Computed values

Crystal  Space group  System  Functional  Remark  Result  experimental value
CuCl3  C2/m  -3.6% uniaxial strain along [001], other dimensions held  HSE06+D3(BJ)  -  maximum site-projected spin moment 0.774 μ_B  -
NbNi2PO7  Cm  -  PBEsol+U  not the ground state  maximum site-projected spin moment 1.771 μ_B  -
H4CrO2Br2  C2/m  -  PBEsol+U  -  maximum site-projected spin moment 3.833 μ_B  -
FeLaBa2O6  Fm-3m  on the lattice of Ba2ScFeO6  AM05  -  maximum site-projected spin moment 2.251 μ_B  -
VMgO3  Cmcm  -  PBEsol+SOC  -  maximum site-projected spin moment 0.992 μ_B; highest atom-resolved orbital moment mL in absolute value 0.024 μ_B  -
RuFrF6  R-3m  -  optB86b-vdW  -  maximum site-projected spin moment 2.068 μ_B  -
RuBr3  C2/m  -  r²SCAN  -  maximum site-projected spin moment 0.791 μ_B  RuBr3 (BiI3-type honeycomb, R-3): ordered moment 0.74 μB (for Ru, 3 K, neutron powder diffraction)
Zn4VTi  F-43m  -  LDA  not the ground state; doubtful: differences from other cells or methods may come from unequal k-meshes, smearings or other settings  maximum site-projected spin moment 1.161 μ_B  -
MnCaF6  R-3  -1.5% uniaxial strain along [0001]  PBEsol  -  maximum site-projected spin moment 2.477 μ_B; strain energy per atom 0.352 meV atom⁻¹; σ_uniaxial (tensile > 0) -0.360 GPa  -
CrAuS2  R-3m  -  mBEEF  -  maximum site-projected spin moment 3.068 μ_B  -
MnSrF6  R-3m  -  RS-DDH  -  maximum site-projected spin moment 2.881 μ_B  -
VMoTe4  P-6m2  -3% uniaxial strain along [1-100]  r²SCAN+rVV10  -  maximum site-projected spin moment 1.223 μ_B; strain energy per atom 7.588 meV atom⁻¹; σ_uniaxial (tensile > 0) -3.132 GPa  -
α-Cr2O3  -  -  r²SCAN+rVV10  not the ground state  maximum site-projected spin moment 2.930 μ_B  ordered moment 2.76 μB (for Cr, extrapolated to 0 K)
VF2Cl2  P2/c  at 1.5 GPa  r²SCAN  -  maximum site-projected spin moment 0.837 μ_B  -
CoSrF6  R-3m  +2.25% uniaxial strain along [1-100]  LDA+U  -  maximum site-projected spin moment 3.467 μ_B  -
RuOF  P3m1  -  HSE06  -  maximum site-projected spin moment 0.682 μ_B  -
VRb2Cl3F  Immm  +2.4% uniaxial strain along [001], other dimensions held  LDA  not the ground state  maximum site-projected spin moment 3.057 μ_B  -
AlCrS3  Cmc21  -  HSE06  -  maximum site-projected spin moment 2.975 μ_B  -
Ca2MnN2  C2/m  -  r²SCAN  -  maximum site-projected spin moment 2.209 μ_B  -
MnCaS2O8  C2/m  on the lattice of CaCoS2O8  PBEsol  -  maximum site-projected spin moment 4.250 μ_B  -
stannite SnCoAg2S4  -  +1.6% biaxial strain in the (100) plane  PBEsol+U  -  maximum site-projected spin moment 2.622 μ_B  -
GaV3O8  Cm  -  PBEsol  -  maximum site-projected spin moment 0.718 μ_B  -
MnCaSe2O8  C2/m  on the lattice of CaMnS2O8  r²SCAN+rVV10  -  maximum site-projected spin moment 4.323 μ_B  -
AgTiF6  P-1  +1% biaxial strain in the (001) plane  HSE06  -  maximum site-projected spin moment 0.712 μ_B  -